BeZn3Se4 (P3m1) by r2SCAN => average volume per atom 21.4 Å^3/atom
Pt2Cu (I4/mmm) by HISS => average volume per atom 14.1 Å^3/atom
KCoSe2 (R3m) by mBEEF => average volume per atom 21.5 Å^3/atom
ordered Ga0.5Al0.5P (C2/m) by vdW-DF-C09 => average volume per atom 21.2 Å^3/atom
RbNaS (F-43m) by r2SCAN => average volume per atom 32.3 Å^3/atom [observed: RbNaS (P4/nmm): volume = 27.78 Å³/atom (diffraction)]
FePd2Cu (P4/mmm), +1.5% [001] uniaxial strain by PBEsol => average volume per atom 13.2 Å^3/atom
HgPdAu6 (I4/mmm) by HSE06 => average volume per atom 17.6 Å^3/atom
W4Se3STe4 (Pm) by optB88-vdW => average volume per atom 23.9 Å^3/atom
Ba2Pd3Ga (Pmm2) by BEEF-vdW => average volume per atom 27.6 Å^3/atom
ordered NbGe0.75Sn0.25 (Pm) by LDA => average volume per atom 18.6 Å^3/atom
Ni6Ge2Si (P-62m), -2% biaxial strain in the (0001) plane by PBEsol => average volume per atom 11.4 Å^3/atom
ordered Ga0.6Al0.4Sb (I-4m2) by LDA => average volume per atom 28.0 Å^3/atom
Mo2CrS2Se4 (P3m1), (0001) in-plane biaxial strain of -2% by r2SCAN+rVV10 (remark: not the ground state; doubtful) => average volume per atom 19.1 Å^3/atom
2H-WS2 (P63/mmc), at 6 GPa by GFN1-xTB (tight binding) => average volume per atom 15.8 Å^3/atom [observed: WS2 (P63/mmc) at ambient pressure: volume = 17.68 Å³/atom (diffraction)]
MgHfRuPt (F-43m) by AM05 => average volume per atom 16.0 Å^3/atom
CdTe (Pmmn) by r2SCAN+D3(BJ) => average volume per atom 34.4 Å^3/atom [observed: CdTe (F-43m): volume = 34.01 Å³/atom (diffraction)]
GeSi3C3Sn (Pm) by r2SCAN => average volume per atom 14.0 Å^3/atom
Sr2AuBiO6 (C2/m), (010) in-plane biaxial strain of -0.8% by r2SCAN => average volume per atom 15.0 Å^3/atom
LuScAsTe (R3m) by OFR2 => average volume per atom 23.5 Å^3/atom
ordered Mg0.25Zn0.75Se (R3m) by r2SCAN => average volume per atom 23.6 Å^3/atom
Be3CdSe4 (P-43m) by LAK => average volume per atom 20.6 Å^3/atom
BaAu2BAs (I4mm) by r2SCAN-L => average volume per atom 24.0 Å^3/atom
Sn3InO (Pm-3m), (001) in-plane biaxial strain of -1% by r2SCAN => average volume per atom 22.8 Å^3/atom
Cs2HgSiSe4 (I-42m) by PBEsol => average volume per atom 31.2 Å^3/atom
ordered HgSe0.75Te0.25 (R3m), (11-20) in-plane biaxial strain of +2.4% by LDA => average volume per atom 30.2 Å^3/atom
ordered BeS0.5Se0.5 (P-4m2), (100) in-plane biaxial strain of +2% by PBEsol => average volume per atom 16.1 Å^3/atom
MgScPtAu (F-43m) by r2SCAN+rVV10 => average volume per atom 17.3 Å^3/atom
LiCo2P2 (I4/mmm) by vdW-DF3-opt2 => average volume per atom 12.4 Å^3/atom
Y5Si (C2/m) by r2SCAN => average volume per atom 31.4 Å^3/atom
HBr phase III (Cmc2_1), P = 1 GPa by HSE06+D3 => average volume per atom 21.3 Å^3/atom [observed: HBr (Cmc21) at ambient pressure: volume = 23.36 Å³/atom (diffraction)]
BaY2ZnSe5 (I4/mcm) by r2SCAN => average volume per atom 25.3 Å^3/atom
CrAlF6 (R-3) by r2SCAN => average volume per atom 11.2 Å^3/atom